Task: estimate the r²SCAN result for SnMn₃ in Pm3̄m.
Answer: largest atomic moment 4.07 μB, magnetisation 0.73 T, size of the spin polarisation at Fermi level 21 % and lead of parallel spins over the best other order -108 meV per magnetic atom
Measurements on SnMn3 (P63/mmc) find an ordered moment of 3 μB (for Mn, by neutron diffraction).

Task: estimate the r²SCAN result for Ti₃B in Cmcm.
Answer: largest atomic moment 0.79 μB, magnetisation 0.00 T, size of the spin polarisation at Fermi level 0.00 % and lead of parallel spins over the best other order -28 meV per magnetic atom

Task: estimate the r²SCAN result for Ga₂Os₃Mn₃ in P4̄m2 (remark: the magnetic order is undecided).
Answer: largest atomic moment 3.51 μB, magnetisation 0.00 T, size of the spin polarisation at Fermi level 0.00 % and lead of parallel spins over the best other order -186 meV per magnetic atom

Q: What does r²SCAN give for Al₃Ni₂Zn₃S₈ in P4̄ (remark: the magnetic order is undecided)?
A: The largest atomic moment is 0.49 μB, the magnetisation is 0.04 T, the size of the spin polarisation at Fermi level is 100 % and the lead of parallel spins over the best other order is 1 meV per magnetic atom.

Q: What does r2SCAN+U give for NiSiO₄ in P1̄?
A: The largest atomic moment is 1.70 μB, the magnetisation is 0.00 T and the lead of parallel spins over the best other order is -28 meV per magnetic atom.

Q: What does r2SCANh give for V3O4 in Fdd2?
A: The largest atomic moment is 1.80 μB, the magnetisation is 0.33 T and the lead of parallel spins over the best other order is -120 meV per magnetic atom.

Task: estimate the r2SCAN+rVV10 result for Co₃NiS₄ in I4̄2m (remark: the magnetic order is undecided).
Answer: largest atomic moment 2.04 μB, magnetisation 0.09 T, size of the spin polarisation at Fermi level 100 % and lead of parallel spins over the best other order -69 meV per magnetic atom

Q: What does r2SCAN+U give for PtNi₂CuO₅ in Cmcm (remark: the magnetic order is undecided)?
A: The largest atomic moment is 1.64 μB, the magnetisation is 0.00 T, the size of the spin polarisation at Fermi level is 0.00 % and the lead of parallel spins over the best other order is -36 meV per magnetic atom.